The (010) surface of AgSnCrSe3 in Cmcm (21.5 Å film) was studied in DFT-PBEsol, where its surface energy σ equals 0.28 J m⁻².

In experiments on undoped Ca2Nb2O7 (phase not stated), the band gap is 4.3 eV (powder). Within DFT-PBEsol, In substituting for Ca in Ca2Nb2O7 in C2/m (1 in 6) is found to have a calculated widest band gap in the vicinity of the Fermi level of 3.455 eV and a calculated gap between the highest occupied and lowest unoccupied levels of 0.000 eV.

Within DFT-HSE06, Ga substituting for Si (site 1 of 3) in Ge2Si3 in Imma (8.33% Ga) is found to have a calculated widest band gap in the vicinity of the Fermi level of 0.616 eV and a calculated gap between the highest occupied and lowest unoccupied levels of 0.000 eV.

Within DFT-r2SCAN, the (100) surface of FrAsSe3 in P21 (4.9 Å film) is found to have a calculated lowest direct bandgap of 0.933 eV.

Hf6MnP2 in P-62m was studied in DFT-HSE06, where its electronic DOS in a window of about ±0.4 eV centered on the Fermi energy equals 0.411 states/eV per atom, its spin polarization ratio near the Fermi energy equals 1.42 % and its largest on-site spin moment equals 2.933 μB.

a Ba2Sr2P2O(1 0 0) slab in I4/mmm, No. 139 (4.8 Å thick film) was studied in DFT-PBEsol, where its calculated lowest direct bandgap equals 0.825 eV.

FeCuAl in P4/nmm, No. 129 was studied in DFT-r2SCAN, where its calculated band gap equals 0.00 eV.

A sheet of PtSSe was studied in DFT (LDA), where its electron affinity equals 4.66 eV.

The Al_Ge defect (5-fold site) in LaCuNiGe2 in Cmme, No. 67 (substitution level 1/12) was studied in DFT-PBEsol, where its electronic DOS in a window of about ±0.4 eV centered on the Fermi energy equals 0.469 states/eV per atom.

a NbCoAl(0 1 0) slab in Pnma, No. 62 (3.9 Å thick film) was studied in MS0 (remark: doubtful: it includes the strain energy of another functional's geometry), where its surface energy σ equals 2.27 J m⁻².

SnGe11 in Pm, No. 6 was studied in DFT-HSE06, where its electronic DOS in a window of about ±0.4 eV centered on the Fermi energy equals 0.021 states/eV per atom.

A sheet of Hf5SSe8Te in Cm, No. 8 (1L nanosheet) was studied in vdW-DF2 (remark: doubtful: it includes the strain energy of another functional's geometry), where its formation energy from the elements equals -1.22 eV/atom.

The neutral Al_Ti defect (site 3 of 5) in Ti5NbAl2C4 in P3m1, No. 156 (48-atom supercell, elemental reference states) was studied in DFT-HSE06 (remark: doubtful: it includes the strain energy of another functional's geometry), where its formation enthalpy equals 1.95 eV.

PbZnTe2 in P3m1 was studied in DFT-PBEsol (remark: doubtful: it includes the strain energy of another functional's geometry), where its formation energy from the elements equals -0.18 eV/atom.

The Y_Cr defect in alpha-Cr (substitution level 1/32) was studied in r²SCAN+SOC, where its energy of substitution equals 3.99 eV.

Ca4YSe5 in I4/m, No. 87 was studied in SevenNet-0 (machine-learned potential), where its wavenumber of the lowest-lying optical phonon at the Brillouin zone centre (negative if imaginary) equals 68.55 cm^-1.

Within HSEsol, the Lu_Sc defect in a sheet of ScOBr (substitution level 1/8) (remark: doubtful) is found to have an ionization potential of 8.07 eV.

Within DFT (LDA), Li substituting for Pd (site 1 of 2) in Fe5PtPd4 in P4/mmm (25% Li) is found to have an electronic DOS in a window of about ±0.4 eV centered on the Fermi energy of 0.904 states/eV per atom, a spin polarization ratio near the Fermi energy of -47.12 %, a total spin magnetic moment of the cell of 14.73 μB and a largest on-site spin moment of 2.762 μB.

Pd3AuSn2Sb6 in R-3, No. 148 was studied in DFT-r2SCAN, where its unit-cell parameter a equals 9.311 Å and its cell length c equals 11.38 Å.

Within PET-OMat-S (machine-learned potential), the W_Pt defect in A15 Nb3Pt (substitution level 1/8) is found to have an energy of substitution of 1.75 eV.

Experiment gives undoped MoO3 (α, orthorhombic) a band gap of 3.0 eV (bulk, approximate value). The neutral V_O defect (next to 1 Mo) in MoO3 in Pnna, No. 52 (32-atom simulation cell) was studied in DFT-PBEsol, where its calculated widest band gap in the vicinity of the Fermi level equals 1.389 eV and its calculated gap between the highest occupied and lowest unoccupied levels equals 0.000 eV.

ordered Hf0.75Zr2.25O in R32, No. 155 was studied in vdW-DF2, where its electronic DOS in a window of about ±0.4 eV centered on the Fermi energy equals 0.626 states/eV per atom.

Within MS-PBEl, the (010) surface of TiCoAl in Cmcm (10.4 Å film) (remark: doubtful: it includes the strain energy of another functional's geometry) is found to have a surface energy σ of 1.63 J m⁻².

SrTiSb2 in R-3m, No. 166 was studied in DFT-PBEsol (remark: without LO-TO splitting), where its highest optical phonon frequency at Γ equals 215 cm^-1.

Within r²SCAN+rVV10+SOC, Pt3ZnPbSb in Amm2, No. 38 is found to have a formation energy from the elements of -0.33 eV/atom.

Within DFT-HSE06, ordered Ba0.8Sr0.2Zn in P4/mmm, No. 123 (remark: doubtful: it includes the strain energy of another functional's geometry) is found to have a formation energy from the elements of -0.14 eV/atom.

Within DFT-HSE06, a CsRbIn2O2(0 1 0) slab in Cm, No. 8 (7.1 Å thick film) is found to have a mean nearest-neighbour (NN) spacing of 2.400 Å, a slab thickness between the outermost nuclei of 5.733 Å and a shortest interatomic contact of 2.100 Å.

The Sb_Cu defect in CuBS2 in I-42d, No. 122 (substitution level 1/8) was studied in GW (G0W0 from r²SCAN), where its calculated gap between the highest occupied and lowest unoccupied levels equals 0.761 eV.

In experiments on bulk Sr2SnO4 (Cmce), the optical gap is 4.6 eV (roughly, at an unstated temperature, by optical absorption). The (110) surface of Sr2SnO4 in Cmce (10.4 Å film) was studied in DFT-HSE06, where its calculated band gap equals 3.79 eV.

Within DFT-HSE06, the Pb_Al defect in Y2Cu3Zn4Al in P-4m2, No. 115 (substitution level 1/4) is found to have an energy of substitution of 0.60 eV.

Within DFT-PBEsol, a neutral Co-on-Ge antisite (9-fold site) in La2CoGe2 in C2/m (30-atom cell, from the pure elements) is found to have a formation enthalpy of 2.09 eV.

Within PET-OMAD-S+D3(BJ) (machine-learned potential), the Sn_Mg defect in layered hexagonal MgMoN2 (substitution level 1/8) is found to have an energy of substitution of 4.38 eV.